At the GGA-PBEsol level, monoclinic Mg3Zn3S2Se4 (Cm, monoclinic) shows an ε_s of 8.
According to r²SCAN, Ba2Nb2O7 (C2/m) has an ε_s of 8.
At the GGA-PBEsol level, Mg2HgZn2Se5 (I-4m2) (remark: doubtful) shows an ε_s of 11.
At the r²SCAN level, Cs4AuCuAs2 (C2/m) (at 6 GPa) (remark: doubtful) shows an ε_s of 11.
According to r²SCAN, monoclinic Li2Mg2TlGaO6 (C2, monoclinic) has an ε_s of 20.
At the GGA-PBEsol level, tetragonal ordered K0.5Na1.5O (P-4m2, tetragonal) shows an ε_s of 10.
According to r2SCAN+D3(BJ), tetragonal barium magnesium bismuth fluoride BaMgBiF (P4/nmm, tetragonal) has an ε_s of 15.
At the r2SCAN+D4 level, rhombohedral rubidium potassium copper arsenide RbK2Cu3As2 (R-3m, rhombohedral) shows an ε_s of 11.
According to GGA-PBEsol, tetragonal rubidium magnesium silver telluride RbMgAgTe2 (I-4m2, tetragonal) (+1% uniaxial strain along [001], other dimensions held) has an ε_s of 12.
At the r²SCAN level, double perovskite tricalcium tungstate shows an ε_s of 24. In experiments on it, the static permittivity is 15.3 (polycrystal, microwave dielectric measurement).
According to r²SCAN, monoclinic ZnSeF (C2, monoclinic) has an ε_s of 6.
At the r²SCAN level, Na2LiAlH6 (Fm-3m) shows an ε_s of 12.
According to GGA-PBEsol, triclinic ZnC4H4SeS3 (P1, triclinic) (at 2 GPa) has an ε_s of 5.
At the GGA-PBEsol level, tetragonal ordered AlP0.25As0.25Sb0.5 (P-4m2, tetragonal) (remark: doubtful) shows an ε_s of 13.
According to GGA-PBEsol, orthorhombic rubidium palladium oxide Rb2PdO2 (Immm, orthorhombic) has an ε_s of 10.
At the r²SCAN level, tetragonal cesium calcium chloride Cs2CaCl4 (I4/mmm, tetragonal) shows an ε_s of 8.